Calculated properties

[r2SCAN meta-GGA] PdCo2B (Cmcm): net spin moment = 0.74 Bohr magnetons per atom
[HSE06 hybrid DFT] alpha-Fe2O3 (R-3c), at 2.5 GPa (remark: doubtful: the result may owe much to the strain of another method's geometry): net spin moment = 0.40 Bohr magnetons per atom [experiment: Fe2O3 (α (hematite), R-3c) at ambient pressure: saturation moment per atom = 0.002 μB (in a saturating field, along perpendicular to [111], weak ferromagnetic moment of canted antiferromagnet)]
[DFT (PBEsol)] Fe4C3O (R-3m): net spin moment = 0.37 Bohr magnetons per atom
[DFT-LDA] Mn3ZnC2 (P6_3/mmc), FM spin arrangement: net spin moment = 0.82 Bohr magnetons per atom
[DFT (PBEsol)] SrCoCuGe2 (I-4m2), on the lattice of SrPdCuGe2: net spin moment = 0.16 Bohr magnetons per atom
[r2SCAN meta-GGA] RaCr2Bi2 (I4/mmm), external pressure of 0.5 GPa: net spin moment = 0.00 Bohr magnetons per atom
[r2SCAN+rVV10] Sn2MnSe3S3 (Cm), +1.5% biaxial strain in the (001) plane: net spin moment = 0.33 Bohr magnetons per atom
[HSE06 hybrid DFT] CaRuPb2O6 (R-3), +4.5% [1-100] uniaxial strain, lateral dimensions fixed: net spin moment = 0.20 Bohr magnetons per atom
[BEEF-vdW] CrPd6Zn (P4/mmm), up-up-down spin configuration: net spin moment = 0.09 Bohr magnetons per atom
[HSE06 hybrid DFT] Mg3MnO4 (Pmmm): net spin moment = 0.00 Bohr magnetons per atom
[r2SCAN meta-GGA] MnCu3Fe6Al6 (C2), +1% (010) biaxial strain (remark: doubtful: the cells may be in different spin or electronic states, so their differences needn't come from the stated change): net spin moment = 0.91 Bohr magnetons per atom
[vdW-DF-cx] FeAlSn (I4mm): net spin moment = 0.33 Bohr magnetons per atom
[LAK] Heusler FeCo2Ge (Fm-3m): net spin moment = 1.50 Bohr magnetons per atom [experiment: saturation moment per atom = 1.427 μB (polycrystal, 1.8 K, VSM)]
[SCAN+rVV10] Mn2AgAl3 (P4/mmm), -4.5% uniaxial strain along [001], other dimensions held: net spin moment = 0.78 Bohr magnetons per atom
[HSE06 hybrid DFT] MnAgGa2Te4 (I-42m): net spin moment = 0.57 Bohr magnetons per atom
[vdW-DF2] CeSeF (P4/nmm), lattice fixed to that of CeSF: net spin moment = 0.33 Bohr magnetons per atom